Computed values

benitoite-type BaO₉Si₃Ti, +1% biaxial strain in the (10-10) plane
functional: DFT-PBEsol
volume: 13.7 Å³ per atom
experiment: unstrained BaO9Si3Ti (P-6c2): volume = 13.31 Å³/atom (diffraction)

C₂MoSi in P3m1, #156, +4.5% biaxial strain in the (11-20) plane
functional: DFT-PBEsol
lattice constant a: 3.182 Å
lattice constant c: 17.21 Å
density: 5.089 g/cm³
mean distance to the nearest neighbour: 1.951 Å
shortest distance from Si to its first shell of neighbours: 1.893 Å
longest distance from Si to its first shell of neighbours: 2.008 Å

Mg₄Se₃Te in R3m, #160, -3% biaxial strain in the (0001) plane
functional: SevenNet-0 (machine-learned potential)
volume: 27.5 Å³ per atom

L10 AgAu, +1% biaxial strain in the (100) plane, other dimensions held
functional: SevenNet-l3i5 (machine-learned potential)
energy relative to the unstrained cell: 2.646 meV/atom
mean in-plane stress, positive in tension: 2.286 GPa

Pt₂S₇SeSn₂ in Cm, #8
functional: PBE+D3(BJ)
volume: 21.0 Å³ per atom

O₅SnW in I4mm, #107
functional: PW91
energy of formation: -1.65 eV per atom

F₆LiP in R3̄, #148, +3% biaxial strain in the (0001) plane, other dimensions held
functional: HSE06@PBE
calculated band gap: 9.87 eV

MoNb₂W₂ in Cm, #8, +3% biaxial strain in the (001) plane
functional: DFT-r2SCAN
volume: 17.1 Å³ per atom

F₆In₂KMo in Fm3̄m, #225
functional: DFT-r2SCAN
largest spin moment on one atom: 2.560 μB

Mg2TiSiO6 in R3, +1.6% biaxial strain in the (10-10) plane, other dimensions held
functional: DFT-r2SCAN
mean distance to the nearest neighbour: 1.867 Å
shortest distance from Mg to its first shell of neighbours: 2.037 Å
longest distance from Mg to its first shell of neighbours: 2.208 Å

anatase-type SnO2 in I41/amd, -3% uniaxial strain along [110]
functional: DFT-PBE
volume: 14.5 Å³ per atom
experiment: unstrained SnO2 (P42/mnm): volume = 11.92 Å³/atom (diffraction)

TmNiP in F-43m
functional: DFT-PBEsol
net moment: 0.61 μB per atom

infinite-layer CuO₂Sr
functional: DFT-PBEsol
volume: 13.0 Å³ per atom

NiSi₂ in Fm3̄m, #225, -1.5% uniaxial strain along [001]
functional: DFT-PBEsol
density of states within about 0.2 eV of the Fermi level: 0.294 states/eV per atom
mean Fermi velocity: 6.613 10⁵ m/s
energy relative to the unstrained cell: 0.658 meV/atom
uniaxial stress, positive in tension: -1.041 GPa

FePdNi in Imm2, -3% uniaxial strain along [010]
functional: EAM (force field)
energy relative to the unstrained cell: 1.278 meV/atom
uniaxial stress, positive in tension: -0.890 GPa

C₅Hf₃W₂ in I4̄m2, #119
functional: PET-MAD-S 1.6 (machine-learned potential)
lowest optical phonon at the zone centre (negative if imaginary): 63.34 cm⁻¹

Ga3Al2NSb4 in Imm2
functional: PET-OMAD-S (machine-learned potential)
volume: 24.0 Å³ per atom

B₂InN₃, 2D sheet, +0.75% uniaxial strain in its plane, at right angles to a shortest lattice vector
functional: DFT (LDA)
electron affinity: 2.22 eV

GePd₆Si₂ in P6̄2c, #190
functional: SevenNet-0 (machine-learned potential)
shear modulus (Hill average): 25.40 GPa
Young's modulus (Hill average): 72.40 GPa
highest zone-centre vibration of the computed cell: 358.6 cm⁻¹
energy relative to the P-6 order: 7.403 meV/atom
Poisson's ratio (Hill average): 0.425
longitudinal speed of sound in a polycrystal: 4.540 km/s

MgO₄Zn₃ in R3m, #160
functional: DFT-PBEsol
lattice constant a: 3.229 Å
lattice constant c: 31.49 Å
density: 4.982 g/cm³
mean distance to the nearest neighbour: 1.971 Å
shortest distance from Zn to its first shell of neighbours: 1.972 Å
longest distance from Zn to its first shell of neighbours: 1.981 Å

Fe5Rh4Ni in P4/m
functional: DFT-PBE
net moment: 2.04 μB per atom

Ge₉Si₅ in R3m, #160
functional: DFT-PBE
volume: 22.6 Å³ per atom

S₂Sn, 2D sheet, +4% uniaxial strain along a shortest lattice vector
functional: DFT-PBEsol
remark: without LO-TO splitting
top optical phonon: 348 cm⁻¹

Al₂NiRu in P4/mmm, #123, +4.5% shear strain between [100] and [001]
functional: DFT-PBEsol
density of states within about 0.2 eV of the Fermi level: 0.344 states/eV per atom
mean Fermi velocity: 5.349 10⁵ m/s
energy relative to the unstrained cell: 9.104 meV/atom
shear stress: 5.170 GPa

IrPdSi₂ in Pmn2₁, #31
functional: MACE-MPA-0 (machine-learned potential)
bulk modulus: 177 GPa

B3Sb2As in Imm2
functional: DFT-r2SCAN
density: 5.849 g/cm³
mean distance to the nearest neighbour: 2.143 Å
lattice constant a: 3.606 Å
lattice constant b: 10.82 Å
lattice constant c: 5.107 Å
mean distance from the Sb site to its 4 nearest neighbours: 2.264 Å

InO₄ScZn in R3m, #160, at 12 GPa
functional: rev-vdW-DF2
hole mass (harmonic mean over directions): 1.781 m_e

O₅Ta₂ in Pmmn, #59
functional: DFT-PBEsol
remark: without LO-TO splitting
top optical phonon: 996 cm⁻¹

Ca₃HfO₉Zr₂ in Cmmm, #65
functional: DFT-PBE
mean electron mass: 0.55 electron masses

HfN in Fm3̄m, #225, on the lattice of TiN
functional: PET-OMat-S (machine-learned potential)
bulk modulus: 609 GPa
experiment: unstrained HfN (rock salt, Fm-3m): bulk modulus = 306 GPa (from single-crystal elastic constants)

Mo₂S₂Sb in P2₁/m, #11, -3% biaxial strain in the (001) plane
functional: DFT-PBE
density of states within about 0.2 eV of the Fermi level: 0.357 states/eV per atom
energy relative to the unstrained cell: 19.92 meV/atom
mean in-plane stress, positive in tension: -5.667 GPa

C₂FTi₃ in P4̄m2, #115
functional: DFT-r2SCAN
density of states within about 0.2 eV of the Fermi level: 0.756 states/eV per atom